Simulation summary

According to HSE06, Hg2SnCl6 in C2/m has a calculated band gap of 2.5 eV.

According to G0W0 with spin-orbit coupling, LiNaTe in No. 62 has a calculated band gap of 4.0 eV.

At the HSE06 level, Ag2PbSeI2 in R3m shows a calculated band gap of 1.2 eV.

According to r2SCANh, Zn4Ge3Mo3O16 in No. 31 has a calculated band gap of 2.9 eV.

According to G0W0 with spin-orbit coupling, AuNa3Te2 in No. 72 has a calculated band gap of 3.5 eV.

According to DD-r2SCANH with spin-orbit coupling, HgIF in No. 59 has a calculated band gap of 2.0 eV.

According to HSE06+D3, Tl2O in R-3m has a calculated band gap of 0.9 eV.

At the HSE06 level, TaZr2YO8 in No. 13 shows a calculated band gap of 5.0 eV.

According to HSE06, InKTe2 in No. 140 has a calculated band gap of 1.7 eV.

At the HSE06 level, Li4Na2S3 in No. 139 shows a calculated band gap of 4.5 eV.

When PbBa2O4 (I4/mmm) is measured, the band gap is 1.7 eV (tetragonal, powder). According to HSE06, K2NiF4-type PbBa2O4 has a calculated band gap of 2.5 eV.

According to r2SCAN, Be7SiN6 in No. 31 has a calculated band gap of 4.6 eV.

At the r2SCAN level, PtPd3Ba2 in No. 166 shows a calculated band gap of 0.0 eV.

According to HSE06, LaKSe3 in No. 59 has a calculated band gap of 2.0 eV.

According to r2SCAN, YRu2P2 in I4/mmm has a calculated band gap of 0.0 eV.

At the HSE06 level, NaGeTaO5 in No. 15 shows a calculated band gap of 5.2 eV.

At the r2SCAN level, NdTiGe in P4/nmm (remark: 4f levels left out) shows a calculated band gap of 0.0 eV.

At the r2SCAN+rVV10 level, Ag2LuLaTe4 in No. 35 shows a calculated band gap of 1.0 eV.

According to GW (G₀W₀@r2SCAN), NaKTeS2 in No. 36 has a calculated band gap of 2.1 eV.

According to r2SCAN+rVV10, SrS4O13 in No. 15 has a calculated band gap of 5.6 eV.

At the r2SCAN level, Ba2PdO4 in I4/mmm shows a calculated band gap of 0.0 eV.

At the HSE06 level, La4PoO4Se in P4/mmm shows a calculated band gap of 2.2 eV.

At the r2SCAN level, ZrHgF6 in No. 148 shows a calculated band gap of 4.4 eV.

According to HSE06, TiIn2OF4 in No. 62 has a calculated band gap of 2.4 eV.

At the r2SCAN level, HgY2S4 in No. 227 shows a calculated band gap of 0.7 eV.

At the HSE06 level, Ga4Mg3Se4S5 in No. 164 shows a calculated band gap of 2.4 eV.

According to DD-RSH-CAM, Li2KPS4 in No. 121 has a calculated band gap of 4.6 eV.

At the HSE06 level, LaKF4 in No. 8 shows a calculated band gap of 9.3 eV.

In experiments on AlGaO3 (alloy, R-3c), the band gap is 6.45 eV (film, XPS energy-loss onset). At the an optimally tuned hybrid with spin-orbit coupling level, AlGaO3 in No. 148 shows a calculated band gap of 7.3 eV.

According to PBEsol, Y2ThIrBr3 in P21/m has a calculated band gap of 0.0 eV.

At the HSE06 level, NaAs4O6I in P6/mmm shows a calculated band gap of 3.6 eV.

At the HSE06 level, SrPO3F in No. 14 shows a calculated band gap of 7.0 eV.